First-principles data

According to r2SCAN, Fe5Si (C2/m) (spin-unpolarized) has a theoretical band-gap energy of 0.0 eV.
According to r2SCAN+rVV10, Mo3ReSe4Te4 (Pm) (under uniaxial strain of +0.5% in the [010] direction) has a mean density of states in a window of roughly ±0.4 eV centred on EF of 0.280 states/eV per atom, a strain energy per atom of 0.269 meV per atom and an applied uniaxial stress (σ > 0 for tension) of 0.549 GPa.
At the LDA level, Au2Al (P6_3/mmc) shows a theoretical band-gap energy of 0.0 eV. Experiment gives Au2Al (phase not stated) a band gap of 0 eV (metallic, no gap).
According to HSE06, Zr2B3 (Cmcm) (under uniaxial strain of -1% in the [001] direction) has a mean density of states in a window of roughly ±0.2 eV centred on EF of 0.272 states/eV per atom, a strain energy per atom of 1.832 meV per atom and an applied uniaxial stress (σ > 0 for tension) of -5.123 GPa.
According to HSE06, Pb2Be2S3Se (R3m) has a theoretical Eg (direct) of 2.747 eV.
According to WC, ScNbRuIn (P4mm) has a mean density of states in a window of roughly ±0.2 eV centred on EF of 0.819 states/eV per atom and a ⟨vF⟩ of 2.266 10⁵ m/s.
According to PBEsol, Ti6C3N2 (C2/m) (-3% biaxial strain parallel to (010), zero out-of-plane strain) has a mean density of states in a window of roughly ±0.4 eV centred on EF of 0.332 states/eV per atom, a strain energy per atom of 36.97 meV per atom and a half-trace of the in-plane stress tensor (compression negative) of -19.82 GPa.
At the PET-MAD-S 1.6 (machine-learned potential) level, TaRh2Al (P4/mmm) (under uniaxial strain of -3% in the [110] direction) shows a strain energy per atom of 8.155 meV per atom and an applied uniaxial stress (σ > 0 for tension) of -5.931 GPa.
At the HSE06 level, CaMgMn4O10 (Amm2) (remark: not the ground state) shows a mean atomic volume of 13 Å³ per atom.
According to SevenNet-l3i5 (machine-learned potential), NiCu4Al2 (R-3m) (+0.8% uniaxial strain along [11-20]) has a strain energy per atom of 0.242 meV per atom and an applied uniaxial stress (σ > 0 for tension) of 0.751 GPa.
According to r2SCAN, Ti3Ni5Al2 (P4/mmm) has a ρ_calc of 6.378 g cm⁻³, an average nearest-neighbour interatomic distance of 2.541 Å, an a-axis length of 2.933 Å, a cell parameter along the c axis of 14.87 Å and an average distance from the Ni site to its first coordination shell of 2.641 Å.
According to HSE06, Co3Pt4Cu5 (P3m1) has a mean density of states in a window of roughly ±0.4 eV centred on EF of 0.385 states/eV per atom, a DOS spin polarization near EF of -16.44 % and a maximum atom-resolved spin moment of 2.251 μ_B.
At the rev-vdW-DF2 level, Bi2Sb2SeTe5 (Cm) (remark: doubtful: it relaxed to a cell whose proportions differ from the given one's by over 8%) shows a theoretical band-gap energy of 0.2 eV.
At the HSE06 level, InTlF6 (R-3) (at the lattice parameters of InRhF6) shows an average nearest-neighbour interatomic distance of 2.073 Å and an average distance from the Tl site to its 6 nearest neighbors of 2.143 Å.
At the HSE06 level, Na6Bi2SC4O16 (Fd-3) shows a theoretical band-gap energy of 0.0 eV.
According to vdW-DF3-opt2, Cu2GaAlS4 (I-4) (+3% uniaxial strain along [110]) has a direction-averaged hole mass mh (harmonic mean) of 0.583 m0.
At the SevenNet-l3i5 (machine-learned potential) level, NbCr3Al2C2 (P3m1) shows a second-order elastic constant C44 of 68.58 GPa, an isotropic Poisson ratio (VRH) of 0.328, a polycrystalline longitudinal sound velocity of 6.687 km s⁻¹, a transverse elastic wave velocity in the polycrystal of 3.384 km s⁻¹ and a Debye temperature from elastic constants of 490.9 K.
According to EAM (force field), Pt3Au8 (C2/m) has a Hill shear modulus of 30.08 GPa, a Young's modulus (Voigt–Reuss–Hill average) of 85.67 GPa, an isotropic Poisson ratio (VRH) of 0.424, a polycrystalline longitudinal sound velocity of 3.376 km s⁻¹, a transverse elastic wave velocity in the polycrystal of 1.227 km s⁻¹ and a Debye temperature from elastic constants of 163.5 K.
According to rev-vdW-DF2, InAlS2Se (Cmc21) has a direction-averaged hole mass mh (harmonic mean) of 0.795 m0, a Hill shear modulus of 19.25 GPa, a Young's modulus (Voigt–Reuss–Hill average) of 49.01 GPa and an isotropic Poisson ratio (VRH) of 0.273.
At the PBEsol level, LaNa3Se3 (R-3) shows an extinction coefficient at 193 nm of 1.909.
At the PBEsol level, Co2Au3In2Bi (Pmm2) (at 8 GPa) shows a mean atomic volume of 17 Å³ per atom.
At the HSE06 level, Ca2HgO2I2 (C2/m) shows an optical absorption threshold at 10 per micron of 4.318 eV, a reflectance (589 nm) of 13.65 %, an index of refraction at 589 nm of 2.172, an extinction coefficient at 589 nm of 0.000, an index of refraction at 193 nm of 2.834 and an extinction coefficient at 193 nm of 1.301.
According to r2SCAN, orthorhombic perovskite yttrium scandate (remark: doubtful: two programs disagree under PBEsol) has an extinction coefficient at 193 nm of 1.000.
According to r2SCAN, Cr3Au5 (Cmmm) (remark: not the ground state) has a mean density of states in a window of roughly ±0.2 eV centred on EF of 0.447 states/eV per atom, a DOS spin polarization near EF of 26.84 % and a maximum atom-resolved spin moment of 3.977 μ_B.
According to HISS, silicon ditelluride (SiTe2) (Pa-3) (under uniaxial strain of +1.6% in the [111] direction) has a mean atomic volume of 25 Å³ per atom.
At the HSE06 level, indium monosulfide (InS) (I4/mmm) (at a pressure of 1 GPa) shows a ΔV/V0 of -1.460 %.
According to PBEsol, MoRh (Cmmm) has a mean density of states in a window of roughly ±0.2 eV centred on EF of 0.906 states/eV per atom and a ⟨vF⟩ of 3.485 10⁵ m/s.
According to r2SCAN, Ru2CuAl6 (C2/m) (under uniaxial strain of +2.4% in the [100] direction) has a theoretical band-gap energy of 0.0 eV.
At the rVV10 level, C6H6N2O4S (Cc) shows a mean atomic volume of 10 Å³ per atom. Experimentally, it has a volume of 10.65 Å³/atom (291 K, diffraction).
At the r2SCAN level, Sr4Ag3Sn (Pmm2) (+2% biaxial strain in the (001) plane) shows a longest center-to-vertex distance in the Sn coordination polyhedron of 2.956 Å and an out-of-plane strain ε⊥ for the (001) orientation of -1.761 %.
At the PBEsol level, Ca2Sn4Se3S3 (P2/m) shows a Hill shear modulus of 31.79 GPa, a Young's modulus (Voigt–Reuss–Hill average) of 80.52 GPa, an isotropic Poisson ratio (VRH) of 0.266, a polycrystalline longitudinal sound velocity of 4.514 km s⁻¹ and a transverse elastic wave velocity in the polycrystal of 2.547 km s⁻¹.
According to PBEsol, lanthanum ferrite (LaFeO3) (Pm-3m) has a magnetic moment of 0.5 μ_B/atom. Experiment gives LaFeO3 (orthorhombic perovskite, Pnma) a saturation moment per atom of 0.0088 μB (single crystal, in a saturating field, weak ferromagnetic moment of canted antiferromagnet).